DFT results

| formula | space group | method | theoretical smallest valence-to-conduction band separation at the same k-point [eV] | observed |
|---|---|---|---|---|
| B2CN2 | R3m | r2SCAN | 4.95 | - |
| Rb5Fe3Cl12 | Cm | r²SCAN+U+rVV10 | 1.26 | - |
| CdTiI6 | R3 | HSE06 | 1.72 | - |
| pure-silica chabazite (SiO2) | R-3m | r2SCAN | 6.57 | SiO2 (P42/mnm): optical gap 8.75 eV (single crystal, 290 K, optical absorption threshold) |